- Bi5S7 [C2/m]: r²SCAN+rVV10 formation energy -0.37 eV/atom
- B2 TiRu [Pm-3m]: DFT (r2SCAN) formation energy -0.84 eV/atom [experiment: formation enthalpy -154 kJ/mol (calorimetry)]
- Cu2AlBS4 [I-4]: HSEsol formation energy -0.74 eV/atom
- EuGd2S4 [I-42d]: DFT (r2SCAN) formation energy -2.38 eV/atom
- Cu2InAlS4 [I-4]: r²SCAN+rVV10 formation energy -0.80 eV/atom
- PrHfSbO6 [P312]: DFT (r2SCAN) formation energy -2.91 eV/atom
- Pd3Pb2S2 [I213]: r²SCAN+rVV10 formation energy -0.48 eV/atom
- Th2TlH4 [I4/mcm]: r²SCAN+rVV10 formation energy -0.54 eV/atom
- Sr3MgSi8 [R32]: DFT (r2SCAN) formation energy -0.26 eV/atom
- Fe3GaGe2 [P6/mmm]: DFT (r2SCAN) formation energy -0.09 eV/atom
- Mn2FeSn3 [Cmmm]: DFT (r2SCAN) formation energy -0.02 eV/atom
- YSF [P63/mmc]: r²SCAN+rVV10 formation energy -3.34 eV/atom